Calculated properties

Q: What does GW (G0W0@r2SCAN) give for ordered Cd0.6Hg0.4Se (R3m, no. 160)?
A: The calculated band gap is 0.53 eV.

Task: estimate the DFT (PBEsol) result for Ca2NI (P63/mmc, no. 194) (0.5 GPa).
Answer: cell volume per atom 21.8 Å3/atom

Q: What does HSE12s give for TaS (Cm, no. 8)?
A: The cell volume per atom is 16.1 Å3/atom.

Q: What does evGW@r2SCAN give for ordered In0.25Al0.75P0.75Sb0.25 (P3m1, no. 156)?
A: The calculated direct gap E_g,dir is 1.500 eV.

Task: estimate the r2SCAN+D3(BJ) result for SrCaLi2HfSe5 (Cm).
Answer: hole conductivity effective mass (directional harmonic mean) 0.463 mₑ and ΔH_mix relative to Sr2Li2HfSe5 (C2/m) and Ca2Li2HfSe5 (C2/m) -0.130 meV per atom

Task: estimate the PET-OMat-S (machine-learned potential) result for Fe6Co3Si2Ge (C2/m, no. 12).
Answer: cell volume per atom 11.4 Å3/atom

Task: estimate the MACE-MPA-0 (machine-learned potential) result for PtGe2 (Fm-3m, no. 225).
Answer: cell volume per atom 18.6 Å3/atom
Measurements on PtGe2 (Pnnm) find a volume of 17.39 Å³/atom (diffraction).

Task: estimate the DFT (PBEsol) result for orthorhombic Ag3Sn.
Answer: lowest zone-center optical phonon frequency (negative if imaginary) 65.78 cm^-1

Task: estimate the r2SCAN meta-GGA result for orthorhombic ZnSiN2 (Pna21, no. 33) (biaxially strained by +1% in the (001) plane).
Answer: ε_s 9.6

Q: What does r2SCAN meta-GGA give for SnPtO4 (I41md, no. 109)?
A: The CBM effective mass is 0.46 mₑ.

Task: estimate the DFT-LDA result for ordered InSb0.75As0.25 (Pm-3m, no. 221) (remark: doubtful: the cell and its end members may not have kept one structure).
Answer: ΔH_mix relative to InAs (Fm-3m) and InSb (Fm-3m) 30.91 meV per atom

Q: What does DFT-LDA give for ZnSnAs2 (R3m, no. 160) (remark: doubtful: it includes the strain energy of another functional's geometry)?
A: The E − E(I-42d) is 35.56 meV per atom.

Task: estimate the r2SCAN meta-GGA result for ordered Sc0.75Ga0.25N (I4/mmm, no. 139).
Answer: calculated band gap 0.96 eV

Q: What does DFT (PBEsol) give for CaLa (P4/nmm)?
A: The phonon contribution to the basal-plane electrical resistivity at 300 K is 46.70 uOhm cm, the phonon resistivity ρ_ph parallel to c at T = 300 K is 88.73 uOhm cm, the electron-phonon coupling parameter is 0.616 and the mean free path of electrons at 300 K is 3.183 nm.

Q: What does GFN1-xTB (tight binding) give for W3S8O (Cmmm, no. 65) (8 GPa)?
A: The lowest zone-center optical phonon frequency (negative if imaginary) is -479.6 cm^-1.

Task: estimate the r2SCAN meta-GGA result for ScAgSn2 (P4/mmm).
Answer: near-Fermi-level density of states (DOS, window half-width ≈ 0.2 eV) 0.453 states/eV per atom, direction-averaged Drude plasma frequency 5.600 eV, intraband plasma frequency ω_p (E ∥ ab) 5.383 eV, bare c-axis plasma frequency ω_p,c 6.011 eV, direction-averaged ρλ 12.87 10⁻¹⁶ Ω m² and basal-plane ρλ 13.89 10⁻¹⁶ Ω m²

Task: estimate the PET-OMat-S (machine-learned potential) result for Ni4GaAs3 (P-6m2, no. 187).
Answer: polycrystalline shear modulus in the Voigt-Reuss-Hill approximation 41.00 GPa, polycrystalline Young's modulus (Hill) 111.7 GPa, elastic stiffness c11 171.0 GPa, elastic stiffness c12 123.6 GPa, elastic stiffness c13 106.0 GPa and elastic stiffness c33 202.4 GPa

Task: estimate the DFT (PBEsol) result for Au2Al2SSe3 (C2).
Answer: Debye temperature from elastic wave velocities 170.5 K

Q: What does r2SCAN meta-GGA give for Ca2CdH6 (Fm-3m)?
A: The hole conductivity effective mass (directional harmonic mean) is 0.239 mₑ.

Q: What does HSE06 hybrid DFT give for BaAuZnGa2 (I-4m2, no. 119) (remark: without LO-TO splitting)?
A: The maximum zone-center phonon frequency (no LO-TO splitting) is 164 cm^-1.

Task: estimate the TASK result for CuAgCdSiTe4 (I-4, no. 82).
Answer: hole conductivity effective mass (directional harmonic mean) 0.288 mₑ

Task: estimate the r2SCAN meta-GGA result for LuPd2Ag (P4/mmm, no. 123) (lattice parameters set to ScPd2Ag values) (remark: without LO-TO splitting).
Answer: maximum zone-center phonon frequency (no LO-TO splitting) 200 cm^-1

Q: What does optB88-vdW give for ScNb2Si2 (P4/mbm, no. 127)?
A: The near-Fermi-level density of states (DOS, window half-width ≈ 0.2 eV) is 0.508 states/eV per atom.

Q: What does r2SCAN meta-GGA give for Te (R-3)?
A: The polycrystalline shear modulus in the Voigt-Reuss-Hill approximation is 10.31 GPa, the polycrystalline Young's modulus (Hill) is 24.07 GPa, the E − E(P3121) is 22.27 meV per atom, the ν (Hill average) is 0.167 and the longitudinal acoustic velocity (polycrystalline average) is 2.119 km/s.
When Te (A8, P3121) is measured, the shear modulus is 16.67 GPa (approximate). When Te (P3121) is measured, the Young's modulus is 41.4 GPa. When Te (hexagonal, P3121) is measured, the Poisson's ratio is 0.33 and the longitudinal speed of sound is 2610 m/s (293 K).

Q: What does r2SCAN meta-GGA give for LiCu6In (P-6m2, no. 187)?
A: The phonon contribution to the basal-plane electrical resistivity at 300 K is 6.377 uOhm cm, the phonon resistivity ρ_ph parallel to c at T = 300 K is 4.646 uOhm cm, the electron-phonon coupling parameter is 0.233 and the mean free path of electrons at 300 K is 20.54 nm.

Task: estimate the HSE06 hybrid DFT result for Hg2Zn4S5Se (R3m, no. 160) (biaxially strained by +2% in the (0001) plane).
Answer: calculated band gap 1.55 eV

Q: What does r2SCAN+D3(BJ)-ATM give for CsLuSe2 (P63/mmc, no. 194)?
A: The cell volume per atom is 30.7 Å3/atom.

Q: What does DFT (PBEsol) give for PdIn (R-3m)?
A: The near-Fermi-level density of states (DOS, window half-width ≈ 0.4 eV) is 0.350 states/eV per atom.

Q: What does HSE06+D3(BJ) give for LaLu2F3At6 (Cm, no. 8)?
A: The cell volume per atom is 28.7 Å3/atom.

Task: estimate the DFT (PBEsol) result for KBrCl2 (R-3m, no. 166).
Answer: hole conductivity effective mass (directional harmonic mean) 1.684 mₑ, polycrystalline shear modulus in the Voigt-Reuss-Hill approximation 3.95 GPa, polycrystalline Young's modulus (Hill) 10.80 GPa, elastic stiffness c11 19.07 GPa and elastic stiffness c12 13.67 GPa

Task: estimate the r2SCAN+D3(BJ) result for Mg2SiO4 (Cmc21, no. 36) (ε_biax = +2.4% in the (001) plane, all other strains zero).
Answer: calculated band gap 5.20 eV
Experimentally, unstrained Mg2SiO4 (forsterite, Pnma) has an optical gap of 7.5 eV (single crystal, onset of absorption, possibly excitonic, band gap may be higher, optical transmission).

Q: What does HSE06 hybrid DFT give for Ga4P2BiSb (P-4m2)?
A: The formation energy is -0.23 eV atom⁻¹.